tetragonal RbO2 (I4/mmm): theory against experiment

Volume. Calculations give 20.66 Å³/atom with DFT-PBE and 20.16 Å³/atom with DFT-r2SCAN. Experiment gives 21.23 Å³/atom (diffraction).